DFT results

With TPSS, we obtain for a tin dopant on an antimony site (Sn$_{Sb}$) in rhombohedral Ca$_3$LiO$_6$Sb (No. 167) (1 out of 4) (remark: doubtful: it includes the strain energy of another functional's geometry) a substitution energy of 1.9 eV. Calculations on monoclinic AlNaSe$_2$ (No. 12) with HSE yield a cell volume per atom of 31 Å3/atom. In experiments on AlNaSe2 (C2/c), the volume is 24.88 Å³/atom (diffraction). Calculations on a (001) slab of monoclinic Ba$_5$Bi$_2$O$_2$ (No. 12) (15.5 Å slab) with r²SCAN yield an E$_{vac}$ − E$_{VBM}$ of 2.8 eV. With r²SCAN, we obtain for a neutral iodine-site vacancy (V$_{I}$) (next to 2 Mg) in tetragonal Cs$_2$I$_4$Mg (No. 139) (35-atom supercell, elemental reference states) a defect formation energy of 3.6 eV.